Computed values

ZnTiN2 in P3m1, on the lattice of ZnHfN2 by B1WC => calculated smallest direct gap 2.318 eV
cubic In4SbN3 in Pm-3m, No. 221 by HSE (remark: doubtful: it includes the strain energy of another functional's geometry) => energy of formation 1.02 eV/atom
orthorhombic ScLaO3 by HSE => calculated band gap 5.87 eV; vs measured: band gap = 6.0 eV (onset of optical conductivity)
TiIrAgCu in F-43m by r2SCAN+SOC => energy of formation -0.18 eV/atom
tetragonal InCd2AgSe4 in I-42m, No. 121 by HSE => calculated band gap 1.19 eV
tetragonal CdRb2F2Br2 in I4/mmm, No. 139, on the lattice of Rb2CdF2Cl2 by r2SCAN+D3(BJ) => static permittivity 5.6
monoclinic AuGeAs2 in C2/m, No. 12, at 20 GPa by r²SCAN => lowest optical phonon at the zone centre (negative if imaginary) 65.80 cm⁻¹
CrCu3 in Fm-3m by AM05 (remark: not the ground state; without LO-TO splitting) => top optical phonon 261 cm-1
tetragonal Ir3Hf2Mg in P4/mmm, No. 123 by GGA-PBEsol => density of states within about 0.2 eV of the Fermi level 0.472 states/eV per atom, Drude plasma energy (mean over directions) 4.917 eV, Drude plasma energy (in the basal plane) 3.641 eV, Drude plasma energy (along c) 6.784 eV, resistivity times mean free path, ρλ (mean over directions) 12.07 10⁻¹⁶ Ω m², resistivity times mean free path, ρλ (in the basal plane) 20.25 10⁻¹⁶ Ω m²
BaTa2P2 in I4/mmm by LDA => volume 20.9 Å³/atom
tetragonal Zn2Au3 in I4/mmm, No. 139 by r²SCAN (remark: without LO-TO splitting) => top optical phonon 165 cm-1
tetragonal AgBTe2 in I-42d, No. 122 by optB88-vdW => calculated band gap 1.24 eV
orthorhombic Al2GaN3 in Imm2, No. 44 by PBEsol+D3(BJ) => mean electronic relative permittivity 4.974, long-wavelength refractive index (mean over directions) 2.230; vs measured: Al2GaN3 (alloy, P63mc): refractive index = 2.211 (film, along c, prism coupling at 632.8 nm)
TaNbAsP3 in P1 by rev-vdW-DF2 (remark: doubtful: it includes the strain energy of another functional's geometry) => energy of mixing from TaNbAs4 and TaNbP4 in the Cm structure 9.424 meV/atom
cubic AlAgPtW in F-43m, No. 216 by SevenNet-l3i5 (machine-learned potential) => elastic constant C11 183.1 GPa, elastic constant C12 216.7 GPa, elastic constant C44 -559.6 GPa
orthorhombic CuLaO2 in Pmma, No. 51 by r²SCAN => density 6.009 g/cm³, mean distance to the nearest neighbour 2.111 Å, lattice constant a 5.152 Å, lattice constant b 5.036 Å, lattice constant c 4.995 Å, mean distance from the O site to its first shell of neighbours 2.297 Å